First-principles data

1. Ta2AsP in Imm2, -2.25% biaxial strain in the (001) plane: PET-MAD-S 1.6 (machine-learned potential) average volume per atom 16.1 A^3/atom
2. Nd₂Li₃Ag in R3̄m: WC net magnetic moment μ 1.51 μB/atom
3. HgZnS₂ in Cm: PET-OMAD-S (machine-learned potential) VRH shear modulus G 22.42 GPa, E_VRH 60.40 GPa
4. HfTi₂VO₈ in Pm, +2.4% uniaxial deformation along [100], cell otherwise fixed: r2SCAN mean nearest-neighbor separation 1.920 Å, distance from oxygen to the closest atom in its first coordination shell 1.794 Å, largest O–ligand distance in the first coordination shell 2.152 Å
5. SnSi₃O₈ in Fmm2, keeping the GeSi₃O₈ lattice: PBE calculated energy band gap 3.39 eV
6. ScOCl in P4/nmm: PBE crystal density 2.943 g/cm3, mean nearest-neighbor separation 2.365 Å, lattice constant a 3.569 Å, Sc-site bond length averaged over the 4 nearest neighbours 2.078 Å
7. TiPBr in P6̄m2, (0001) biaxial strain, ε∥ = +1.5%, ε⊥ = 0: r²SCAN+rVV10 strain energy 4.554 meV/atom, mean in-plane stress (negative in compression) 2.258 GPa
8. In₇CCl₁₂ in R3̄: PET-MAD-S 1.6 (machine-learned potential) softest optical mode frequency at q = 0 (negative if unstable) -222.0 cm-1
9. Mn₂SSe in R3̄m, (0001) biaxial strain, ε∥ = +4.5%, ε⊥ = 0: PBE calculated minimum direct band gap 1.187 eV
10. body-centered cubic W, ε_biax = +2% in the (001) plane: PBE (remark: doubtful) strain energy 20.56 meV/atom
11. HfN in P6₃/mmc, under an applied pressure of 10 GPa: LAK (remark: doubtful) ⟨vF⟩ 5.282 10⁵ m/s
12. HfZr₃Si₄ in Pmmm: PBEsol electronic DOS in a window of about ±0.2 eV centered on the Fermi energy 0.462 states/eV per atom
13. MnCuF₄ in Cmmm: LDA calculated energy band gap 0.00 eV
14. LaAgOSe in I4₁md: SevenNet-0 (machine-learned potential) (remark: without LO-TO splitting) highest-frequency Γ mode without LO–TO splitting 402 cm-1
15. InSe, 2D sheet: PBE+D3(BJ) EA 4.37 eV
16. In₃GaSe₃S in P3m1, under an applied pressure of 4 GPa: r²SCAN+D3(BJ) softest optical mode frequency at q = 0 (negative if unstable) 28.50 cm-1
17. B11 ZrAg in P4/nmm: PBE+SOC electronic DOS in a window of about ±0.2 eV centered on the Fermi energy 0.563 states/eV per atom, ⟨vF⟩ 4.762 10⁵ m/s
18. B₂NAs in R3m, keeping the B₂NP lattice: PBE electronic DOS in a window of about ±0.2 eV centered on the Fermi energy 0.069 states/eV per atom
19. orthorhombic tridymite (SiO₂) in C222₁, uniaxially strained by +1.5% along [010]: r2SCAN average volume per atom 15.0 A^3/atom; vs experimental value: unstrained SiO2 (C2221): volume = 15.08 Å³/atom (diffraction)
20. TiTaCo₂ in P4/mmm: PBE average volume per atom 13.5 A^3/atom
21. ScGa₂AlO₆ in Cm, under an applied pressure of 2.5 GPa: LDA calculated energy band gap 2.79 eV
22. InGe₂SbS₅, 2D sheet, +2.4% in-plane biaxial strain: HSE06@PBE (remark: doubtful) EA 4.80 eV
23. Ga₄P₂AsSb in Cm: HSEsol calculated minimum direct band gap 0.769 eV
24. Y₂Re₄SiGeC₂ in Amm2, ε_biax = -2.4% in the (001) plane: r2SCAN strain energy 19.49 meV/atom, mean in-plane stress (negative in compression) -8.170 GPa